Calculated properties

formula  space group  system  measured  theory  remark  formation enthalpy [eV/atom]
sodium arsenide  P6₃/mmc  -  formation enthalpy -217.7 kJ/mol  GGA-PBEsol  -  -0.40
Ta₄VCN₄  Cm  -  -  r²SCAN  -  -1.13
Au₂CdGeSe₄  I4̄2m  -  -  GGA-PBE  -  -0.20
Sn2Zr2CGe3  R3m  -  -  PET-OMat-S (machine-learned potential)  -  0.23
LaYAl₂O₆  P3̄m1  -  -  WC  doubtful: it includes the strain energy of another functional's geometry  -3.27
FeNbAs2Cl2  P-6m2  spins ferromagnetic  -  GGA-PBEsol  doubtful: it includes the strain energy of another functional's geometry  -0.51
cubic potassium hexachlorostannate  -  -  formation enthalpy -1482 kJ/mol (powder, 298 K, experimental value quoted from the HSC Chemistry 8 database)  GGA-PBEsol  -  -1.54
PdIrGe  P63/mmc  -  -  PW91  -  -0.07